Simulation summary

Calculations on VTl3S4 [I-43m] with OFR2 yield a formation energy from the elements of -0.67 eV/atom.
Calculations on sulvanite VCu3S4 with OFR2 yield a formation energy from the elements of -0.66 eV/atom.
Calculations on Al11NaO17 [P63/mmc] with BEEF-vdW yield a formation energy from the elements of -2.97 eV/atom.
With HSE, we obtain for AlI3 [P21/c] a formation energy from the elements of -0.79 eV/atom. In experiments on it, the formation enthalpy is -72.8 kcal/mol (298 K).
Calculations on Cu4KAsS4 [P21] with optB86b-vdW yield a formation energy from the elements of -0.41 eV/atom.
Calculations on monoclinic Mo3Al2O12 with r2SCAN+D4 yield a formation energy from the elements of -2.48 eV/atom.
Calculations on AgTlSe2 [P-31m] with PBE+D3 yield a formation energy from the elements of 0.14 eV/atom.
Calculations on olivine Co2SiO4 with revPBE+D3 (remark: D3 may have made this false) yield a formation energy from the elements of -1.48 eV/atom. Measurements on it find a formation enthalpy of -353 kcal/mol (single crystal, 298 K).
Calculations on Zn3P2S8 [P-4n2] with GGA-PBE yield a formation energy from the elements of -0.47 eV/atom.
Calculations on V4O7 [P-1] with RPBE yield a formation energy from the elements of -2.18 eV/atom. Experiment gives it a formation enthalpy of -635 kcal/mol (298 K).
With revPBE, we obtain for ilmenite BiNaO3 a formation energy from the elements of -1.04 eV/atom.
Calculations on CdI2-type MnI2 with HSEsol yield a formation energy from the elements of -0.94 eV/atom. Experimentally, it has a formation enthalpy of -242.8 kJ/mol (298 K).
With HSE06+D3, we obtain for Bi12GeO20 [I23] a formation energy from the elements of -1.26 eV/atom.
With GGA-PBEsol, we obtain for SrNa2GeS4 [R3c] a formation energy from the elements of -1.21 eV/atom.
With optB86b-vdW, we obtain for hexagonal La2O3 [P-3m1] a formation energy from the elements of -3.60 eV/atom. As measured, La2O3 (P-3m1) has a formation enthalpy of -1792 kJ/mol, or -3.714 eV/atom (powder, 298.15 K, assessed combustion and solution calorimetry).
With r2SCAN+rVV10, we obtain for V2CAs [P63/mmc] a formation energy from the elements of -0.65 eV/atom.
With r2SCAN+D3, we obtain for skutterudite RhAs3 a formation energy from the elements of -0.51 eV/atom.
With revPBE, we obtain for CsTbCdSe3 [Cmcm] a formation energy from the elements of -1.35 eV/atom.
With revTPSS, we obtain for rock-salt YbS [Fm-3m] a formation energy from the elements of -2.26 eV/atom. In experiments on YbS (Fm-3m), the formation enthalpy is -97.9 kcal/mol (298 K).
Calculations on Sn5Ba [P6/mmm] with LAK yield a formation energy from the elements of -0.12 eV/atom.
Calculations on Heusler GaFeCo2 with r²SCAN yield a formation energy from the elements of -0.25 eV/atom. In experiments on it, the formation enthalpy is -103 kJ/mol (give or take 0.027, at 298 K, by direct synthesis calorimetry).
Calculations on Cu3Ba2NaS5 [C2/m] with revPBE+D3 yield a formation energy from the elements of -1.06 eV/atom.
Calculations on FeGeO6H6 [P1] with B3LYP yield a formation energy from the elements of -1.26 eV/atom.
Calculations on Fe3C-type Pd3Si with HSE06+D3 yield a formation energy from the elements of -0.79 eV/atom. Experimentally, it has a formation enthalpy of -252.3 kJ/mol.